Calculated properties

Crystal	Space group	System	Theory	Remark	Result	lab value
delafossite ScCuO2	R-3m	+4.5% biaxial strain in the (11-20) plane	DFT-PBEsol	doubtful	harmonic mean of the directional hole effective masses 0.981 m0	-
InAlTe2	Cm	-	PET-OMAD-S (machine-learned potential)	without LO-TO splitting	highest Γ-point phonon frequency 340 cm-1	-
Hf2Nb3CrN6	P3m1	-	PBEsol+DMFT	-	largest long-lived d-shell local moment in the paramagnetic state 1.950 μ_B; highest instantaneous on-site magnetic moment of the d electrons 2.480 μ_B	-
SrCuMnGe2	I-4m2	+3% uniaxial strain along [001]	DFT-PBEsol	-	mean atomic volume 18.7 A^3/atom	-
PuAl	P4/mmm	-	DFT-PBEsol	doubtful	mean NN distance 2.923 Å	-
MnNi10	C2/m	+2.4% uniaxial strain along [010]	DFT-r2SCAN	-	magnetic moment 0.94 Bohr magnetons per atom	-
Ba4Fe	Pm-3m	-	DFT-r2SCAN	-	ΔEf 0.29 eV atom⁻¹	-
wurtzite HgS	-	-	HSE03	-	mean atomic volume 26.2 A^3/atom	HgS (F-43m): volume 25.05 Å³/atom (diffraction)